Simulation summary

In2AlO4F in Pnma by r2SCAN+rVV10 -> volume 11.3 A^3/atom
SnCs₂Te₄ in C2/m by r2SCAN+rVV10 -> theoretical band gap E_g 1.00 eV
ordered Mg₀.₇₅Cd₀.₂₅S in Pmn2₁ by r2SCAN+rVV10 -> volumetric mass density 2.83 g/cm^3, decomposition energy (negative if stable) 36 meV/atom, cohesive energy 3.81 eV per atom
Re3CoB3 in Cmcm by r2SCAN -> ΔE_f -0.18 eV per atom
Ta₃Y₈PbO₂₁ in P1 by r2SCANh -> magnetization M 0.00 Bohr magnetons per atom
Al₆ZnGeP₈ in Cm by r2SCAN -> shear modulus 50 GPa, E 127 GPa
Cd3Zn7Cl16 in Pm by r2SCAN+rVV10 -> volume 24.2 A^3/atom
Ho2Te3 in C2/m by HSE06 (remark: 4f levels left out) -> theoretical band gap E_g 1.34 eV
SnBe₄SrO₇ in P6₃mc by r2SCAN, of the electrons alone, at long wavelengths -> refractive index (RI) 1.831, birefringence 0.002
TbKCl₄ in P4/nbm by r2SCAN+rVV10 -> volumetric mass density 3.68 g/cm^3, decomposition energy (negative if stable) 124 meV/atom
Th₄InTe₃ in Im3̄m, (211) slab by r2SCAN+rVV10 -> work function Φ 3.27 eV
AlGaAu in F4̄3m by r2SCAN -> magnetization M 0.00 Bohr magnetons per atom
Ir₃MgB₄ in Cmcm by r2SCAN -> volume 10.7 A^3/atom
Eu2Mn5Al12 in R-3m by r2SCAN (remark: the magnetic order is undecided) -> magnetization M 1.15 Bohr magnetons per atom
Ta₃Lu₆C₈ in P3̄1m by r2SCAN (remark: the magnetic order is undecided) -> magnetization M 0.05 Bohr magnetons per atom
Al₁₂Ti in Im3̄ by r2SCAN -> volumetric mass density 2.81 g/cm^3, decomposition energy (negative if stable) 80 meV/atom, cohesive energy 3.73 eV per atom, electronic density of states at the Fermi level N(E_F) 0.66 per eV per atom
LiAgZn4Al2O8 in P21, (101) surface by r2SCAN -> surface energy σ 1.04 J m-2
WBSeS₂ in R3m, interstitial hydrogen (Hᵢ) by the study of a defect (r2SCAN+rVV10, against HSE06's band edges) -> defect formation energy at mid-gap under the most favorable growth conditions 2.31 eV
zinc-blende MgTe by HISS -> theoretical HISS band gap 3.72 eV, theoretical E_g^dir − E_g (HISS) 0.00 eV [measured: band gap 3.6 eV]
InNiLaH₂ in Amm2, (011) slab, without spin polarization by r2SCAN -> surface energy σ 0.96 J m-2
kravtsovite (Ag₂PdS), (110) slab by r2SCAN -> surface energy σ 0.60 J m-2
ScTl₂SbSe₄ in R3̄m by HSE06 -> theoretical E_g (direct) 0.65 eV
YAlTe3 in Cmc21 by HSE06+D3 -> volume 32.2 A^3/atom
Zn₂Co₂₁C₆ in Fm3̄m by PBEsol (remark: the magnetic order is undecided) -> magnetization M 0.54 Bohr magnetons per atom